Calculated properties

[r²SCAN] monoclinic Hg3 Te7 Zn4 in Cm, monoclinic: cell parameter a = 7.716 Å, unit-cell edge length b = 4.454 Å, c lattice constant = 25.72 Å
[r²SCAN] ScZr2Zn3 in P4/mmm: cell parameter a = 3.309 Å, c lattice constant = 10.06 Å
[r²SCAN] monoclinic In7 P6 Sb1 in Cm, monoclinic, Pb_In center (site 5 of 7), 1 in 21: cell parameter a = 7.342 Å, unit-cell edge length b = 4.237 Å, c lattice constant = 24.64 Å, mean dopant-site bond length (CN = 4) = 2.820 Å, per-atom volume change ΔV/V0 = 0.839 %
[r²SCAN] tetragonal Ru1 Sn2 in I4/mcm, tetragonal: cell parameter a = 6.386 Å, c lattice constant = 5.775 Å; vs lab value: a = 6.389, c = 5.693 Å (diffraction)
[HSE06] rutile GeO2 in P42/mnm, Te substituting for Ge, 6.25% Te: cell parameter a = 4.448 Å, c lattice constant = 2.902 Å, mean dopant-site bond length (CN = 6) = 2.087 Å, per-atom volume change ΔV/V0 = 3.228 %
[r²SCAN] tetragonal Hf2 Ru1 Ta1 in P4/mmm, tetragonal: cell parameter a = 3.220 Å, c lattice constant = 7.099 Å, mass density = 14.42 g/cm3, mean nearest-neighbor separation = 2.840 Å, separation of the closest pair of atoms = 2.791 Å
[r²SCAN] orthorhombic Al3 B2 In3 N8 in Cmm2, orthorhombic: cell parameter a = 6.231 Å, unit-cell edge length b = 6.267 Å, c lattice constant = 8.830 Å
[r²SCAN] orthorhombic As3 Ga5 P1 Sb1 in Imm2, orthorhombic: cell parameter a = 4.045 Å, unit-cell edge length b = 4.046 Å, c lattice constant = 28.55 Å, mass density = 5.161 g/cm3, mean nearest-neighbor separation = 2.459 Å, separation of the closest pair of atoms = 2.409 Å